Calculated properties

According to r²SCAN, PtSrAs (P6_3/mmc, #194) has a unit cell dimension a of 4.264 Å and a unit-cell edge length c of 9.038 Å. As measured, it has a = 4.244, c = 8.989 Å (powder X-ray diffraction).

According to GGA-PBE, the Ni_Ge⁰ defect (next to 4 Hf, 4 Ni and 1 Pd) in Ni2PdHfGe2 (P4mm, #99) (24-atom cell) has a N(E) within ~0.4 eV of EF of 0.777 states/eV per atom.